Calculated properties

Formula  Symmetry  Case  Method  Remark  Result  experimental value
trigonal Cd3Hg3SSe5  P3m1, No. 156  -  PET-OMAD-S (machine-learned potential)  -  stiffness matrix element C44 11.99 GPa; VRH Poisson's ratio 0.378; polycrystalline longitudinal elastic wave velocity vl 3.216 km/s; polycrystalline transverse sound velocity 1.426 km/s; Debye temperature (elastic) 158.0 K  -
trigonal CdHgSe2  P3m1, No. 156  -  r²SCAN0  -  calculated minimum direct energy gap 1.381 eV  -
cubic FePd  Pm-3m, No. 221  at 4.5 GPa  PBEsol  not the ground state  lattice constant a 2.977 Å; D_calc 10.21 g/cm^3; nearest-neighbor distance averaged over all atoms 2.578 Å; distance from iron to the closest atom in its first coordination shell 2.578 Å; distance from Fe to its farthest first-shell neighbor 2.578 Å; volume change -2.269 %  -
cubic BCr6Zn6  Fd-3m, No. 227  -  PBE  -  net spin moment 0.00 μB per atom  -
monoclinic P2Pd  C2/c, No. 15  +1.5% biaxial strain in the (001) plane  PET-OMat-S (machine-learned potential)  -  E_strained − E_unstrained 4.436 meV atom⁻¹; mean biaxial stress (tension positive) 2.731 GPa  -
rocksalt InN  -  -  revPBE  -  atomic volume 13.5 Å³/atom  InN (P63mc): volume 15.39 Å³/atom (diffraction)
monoclinic Ge4N8SiSn  C2/m, No. 12  -  rev-vdW-DF2  -  atomic volume 10.7 Å³/atom  -
trigonal S3Se5Sn3Ti  P3m1, No. 156  +1% biaxial strain in the (0001) plane, other dimensions held  PBE+D3(BJ)  doubtful: the gap is so narrow that the bands may be inverted  hole effective mass mh* harmonically averaged over directions 0.852 m_e  -
TiO2-II  Pbcn  -  WC  -  calculated minimum direct energy gap 2.709 eV  TiO2 (anatase, I41/amd): smallest direct gap 3.98 eV (experiment quoted from earlier work)
δ-NW  -  -0.75% biaxial strain in the (0001) plane  LDA  without LO-TO splitting  highest Γ-point phonon frequency 513 cm-1  -
ScHO2  Cmc21  at 2 GPa  r²SCAN+D3(BJ)  doubtful  hole effective mass mh* harmonically averaged over directions 1.066 m_e  -
tetragonal Hf3O8Zr  I-42m, No. 121  +3% uniaxial strain along [001], other dimensions held  PBEsol  -  E_strained − E_unstrained 8.853 meV atom⁻¹; σ_uniaxial (tensile > 0) 8.537 GPa  -
triclinic NbO6SbTi  P-1, No. 2  +1% biaxial strain in the (001) plane, other dimensions held  r2SCAN  -  nearest-neighbor distance averaged over all atoms 1.905 Å; distance from titanium to the closest atom in its first coordination shell 1.785 Å; distance from Ti to its farthest first-shell neighbor 2.216 Å  -
monoclinic HfS2Se2Zr  Pm, No. 6  +1.6% uniaxial strain along [010]  PBE+D3(BJ)  -  lattice constant a 5.887 Å; unit-cell parameter b 3.736 Å; c lattice constant 6.333 Å; D_calc 5.862 g/cm^3; nearest-neighbor distance averaged over all atoms 2.582 Å; distance from zirconium to the closest atom in its first coordination shell 2.552 Å  -
ScGdO3  P3m1  -  MACE-MPA-0 (machine-learned potential)  without LO-TO splitting  highest Γ-point phonon frequency 532 cm-1  ScGdO3 (Pnma): highest zone-centre phonon 669 cm⁻¹ (single crystal, polarized Raman scattering at room temperature)
monoclinic Nb2S3Se  Pm, No. 6  -  PBE+D3(BJ)  -  D_calc 5.212 g/cm^3; nearest-neighbor distance averaged over all atoms 2.475 Å; lattice constant a 7.075 Å; unit-cell parameter b 3.330 Å; c lattice constant 9.805 Å; conventional-cell β 95.36 degrees  -
trigonal Hg6SSe2Te3  P3m1, No. 156  -  PBEsol  -  bulk modulus B 46 GPa  -
monoclinic Co3GeSi2SnW3  Pm, No. 6  -  r2SCAN  doubtful: it includes the strain energy of another functional's geometry  formation energy 0.11 eV atom⁻¹  -
hexagonal KLaO2  P63/mmc, No. 194  at 1 GPa  PBEsol  -  lattice constant a 3.727 Å; c lattice constant 14.24 Å; D_calc 4.071 g/cm^3; nearest-neighbor distance averaged over all atoms 2.430 Å; distance from lanthanum to the closest atom in its first coordination shell 2.430 Å; distance from La to its farthest first-shell neighbor 2.430 Å  KLaO2 (α-NaFeO2 type, R-3m) at ambient pressure: density 4.72 g/cm³ (X-ray density)
monoclinic BGa2InN4  Cm, No. 8  -  PBE0@PBE  -  calculated minimum direct energy gap 3.069 eV  -
orthorhombic Au2MgS4Si  Pmn21, No. 31  -  r²SCAN+D4  doubtful  electron band mass 0.59 m_e  -
monoclinic HfSi2Zr  Pm, No. 6  -  PBE  -  N(E) within ~0.4 eV of EF 0.281 states/eV per atom  -
rhombohedral AlGa2InO6  R3, No. 146  -4.5% biaxial strain in the (0001) plane, other dimensions held  PBEsol  -  electron band mass 0.29 m_e  -
orthorhombic N2TiV  Pmm2, No. 25  +2% biaxial strain in the (010) plane  LDA  -  N(E) within ~0.2 eV of EF 0.781 states/eV per atom; ⟨vF⟩ 2.130 10⁵ m/s; E_strained − E_unstrained 16.01 meV atom⁻¹; mean biaxial stress (tension positive) 14.52 GPa  -